Calculated properties

We ran PET-MAD-S 1.6 (machine-learned potential) on PbSn in F222 and found that its volume is 30 Å³ per atom.
Experimentally, unstrained GaN (P63mc) has a volume of 11.52 Å³/atom (diffraction). We ran DFT (PBEsol) on wurtzite GaN (-0.75% biaxial strain in the (0001) plane) and found that its volume is 11 Å³ per atom.
When CoMn₃B₄ in Pm, #6 is calculated with WC, the volume is 8 Å³ per atom.
In experiments on LiNbO3 (R-3c), the volume is 10.29 Å³/atom (diffraction). When paraelectric LiNbO3 in R-3c is calculated with SevenNet-0 (machine-learned potential), the volume is 11 Å³ per atom.
We ran DFT (PBE) on TiHfPb₂O₆ in I4/m, #87 and found that its volume is 13 Å³ per atom.
We ran MACE-MPA-0 (machine-learned potential) on Ti₂CSi in Pmm2, #25 (+2.4% biaxial strain in the (001) plane) and found that its volume is 14 Å³ per atom.
We ran DFT (PBEsol) on Al₂ScLaO₆ in Imm2, #44 (+1.5% biaxial strain in the (010) plane) and found that its volume is 10 Å³ per atom.
When CuSn2ZnO4 in P4/nmm is calculated with rVV10, the volume is 15 Å³ per atom.
We ran CHGNet 0.3.0 (machine-learned potential) on FeMn₂Te₃ in R-3c, #167 (at 2 GPa) and found that its volume is 18 Å³ per atom.
When AuGa₃In₂Sb₆ in P3m1, #156 is calculated with DFT-LDA, the volume is 30 Å³ per atom.
Experimentally, InN (P63mc) has a volume of 15.39 Å³/atom (diffraction). We ran rVV10 on B1 InN and found that its volume is 13 Å³ per atom.
We ran DFT (PBE) on MoTa₂C₃ in I4/mmm, #139 (-2% uniaxial strain along [100]) and found that its volume is 11 Å³ per atom.
We ran PET-OMat-S (machine-learned potential) on FeNaAs in P4/nmm, #129 (-3% biaxial strain in the (001) plane) and found that its volume is 18 Å³ per atom.
Experiment gives Ru (P63/mmc) a volume of 13.57 Å³/atom (diffraction). When hexagonal close-packed Ru is calculated with DFT-LDA, the volume is 13 Å³ per atom.
We ran PET-MAD-S 1.6 (machine-learned potential) on IrCuAl in C2/m (at 8 GPa) and found that its volume is 13 Å³ per atom.
When unstrained SiC (F-43m) is measured, the volume is 10.35 Å³/atom (diffraction). We ran Vashishta (force field) on 3C-SiC (-3% biaxial strain in the (110) plane) and found that its volume is 10 Å³ per atom.